Simulation summary

At the GGA-PBEsol level, an orthorhombic La₂Au₄Ag₃(001) slab [No. 69] (14.5 Å thick film) shows a specific surface energy of 0.98 J/m^2. According to AM05, a tetragonal Pt₂NiZn(100) slab [No. 139] (3.9 Å thick film) (remark: doubtful) has an E_vac − E_F of 4.78 eV. According to r2SCAN+SOC, a neutral Ag vacancy (V_{Ag}) in cubic ScAg₂In [No. 225] (64-atom cell, μ_i = μ_i(pure element)) has a formation enthalpy of 0.55 eV. According to SevenNet-0+D3(BJ) (machine-learned potential), LaHCl2 [Cmcm] (remark: doubtful: it relaxed to a cell whose proportions differ from the given one's by over 8%) has a mean atomic volume of 21.0 A^3/atom. According to HSE06+D3(BJ), a 2D sheet of monoclinic Mo₂ReS₅Te [No. 8] (1 ML) has an electronic DOS in a window of about ±0.2 eV centered on the Fermi energy of 0.246 states/eV per atom. According to HSE06, neutral antisite Cu on the Pd sublattice (Cu_{Pd}) (6-fold site) in tetragonal Pd₅CuSe₈ [No. 119] (28-atom cell, μ_i = μ_i(pure element)) (remark: doubtful: it includes the strain energy of another functional's geometry) has a formation enthalpy of 1.03 eV. At the LDA level, Mo substituting for Ta (Mo_{Ta}) in cubic TaFe₄Zn [No. 216] (1/4 substitution) shows a substitution energy E_sub of 0.93 eV. At the r²SCAN level, a rhombohedral La₂RuAlO₆(112̄0) slab [No. 148] (5.5 Å thick film) shows a mean NN distance of 1.938 Å, a separation of the film's two opposite outermost atomic planes of 4.869 Å and a minimum atomic pair distance r_min of 1.742 Å. At the r²SCAN level, P substituting for S (P_{S}) in orthorhombic NaCNS [No. 62] (1/8 substitution) shows a M_tot per cell of 1 Bohr magnetons and a maximum local spin moment of 0.198 Bohr magnetons. According to GGA-PBEsol, the (100) surface of RuNi4Al5 [C2/m] (11.8 Å film) has an E_vac − E_F of 4.38 eV. At the EV93 level, orthorhombic K₃AgH₄ [No. 44] shows an onset energy of strong light absorption (abs. coeff. 10/μm) of 3.055 eV, a reflectance (589 nm) of 11.51 %, a refractive index at 589 nm of 2.027, an extinction coefficient κ (λ = 589 nm) of 0.000, a refractive index at 193 nm of 1.322 and an extinction coefficient κ (λ = 193 nm) of 0.860. At the HSE06 level, Na substituting for Ga (Na_{Ga}) in delafossite copper gallium oxide (14.3% Na-doped) shows a calculated maximum gap around the Fermi energy of 1.467 eV, a calculated HOMO-LUMO gap of 0.000 eV, a M_tot per cell of 2 Bohr magnetons and a maximum local spin moment of 0.298 Bohr magnetons. Experimentally, undoped CuGaO2 (R-3m) has a band gap of 2.55 eV (powder, optical absorption). At the PET-OMAD-S (machine-learned potential) level, rhombohedral Ti₂Au₂C [No. 166] shows a min. optical phonon freq. at Γ (imag. as negative) of 51.66 cm-1. At the vdW-DF-C09 level, a 2D sheet of monoclinic ordered SnS₀.₅Se₁.₅ [No. 10] (2-layer slab) shows a conduction band minimum below the vacuum level of 5.36 eV. According to r²SCAN, C substituting for N (C_{N}) in trigonal PNO [No. 145] (11.1% C-doped) has a M_tot per cell of 1 Bohr magnetons and a maximum local spin moment of 0.420 Bohr magnetons. According to GGA-PBEsol, As substituting for N (As_{N}) in cubic Ca₃ZnN [No. 221] (1/8 substitution) has an electronic DOS in a window of about ±0.4 eV centered on the Fermi energy of 0.679 states/eV per atom. According to PET-OMat-S (machine-learned potential), orthorhombic ordered Hf₀.₅Ti₀.₅RhSi [No. 31] has a polycrystalline shear modulus in the Voigt-Reuss-Hill approximation of 83.03 GPa, a Young's modulus E in the Hill approximation of 216.2 GPa, a Γ-point frequency of the computational cell's topmost phonon branch of 384.2 cm-1, a mixing enthalpy with respect to Pnma TiRhSi and Pnma HfRhSi of 6.031 meV atom⁻¹, a Poisson's ratio ν_H in the Hill approximation of 0.302 and a polycrystalline longitudinal sound velocity of 5.743 km/s. According to PET-MAD-S 1.6+D3(BJ) (machine-learned potential), neutral antisite Sr on the Ra sublattice (Sr_{Ra}) in trigonal RaSr₂S₃ [No. 164] (24-atom cell, μ_i = μ_i(pure element)) has a formation enthalpy of -0.41 eV. At the MACE-MPA-0 (machine-learned potential) level, a neutral Al vacancy (V_{Al}) (next to 4 Sb) in monoclinic Ga₂Al₄AsSb₅ [No. 5] (36-atom cell, μ_i = μ_i(pure element)) shows a formation enthalpy of 1.47 eV. According to GGA-PBEsol, a rhombohedral PdPt₂Sb₂(112̄0) slab [No. 166] (8.0 Å thick film) has an E_vac − E_F of 4.76 eV. At the HISS level, a tetragonal Mg₂AgGaSe₄(100) slab [No. 121] (8.9 Å thick film) shows a calculated electronic band gap of 2.34 eV. At the r²SCAN level, neutral interstitial Cr (Crᵢ) in trigonal MoCrC [No. 156] (27-atom cell, μ_i = μ_i(pure element)) shows a formation enthalpy of 4.94 eV. At the r²SCAN level, an orthorhombic Ir₂Si(001) slab [No. 62] (11.5 Å thick film) shows an E_vac − E_F of 5.04 eV. At the optB88-vdW level, Cd substituting for Al (site 2 of 7) in MoAl4 [P1] (1 in 24) (remark: doubtful: it includes the strain energy of another functional's geometry) shows a substitution energy E_sub of 1.58 eV.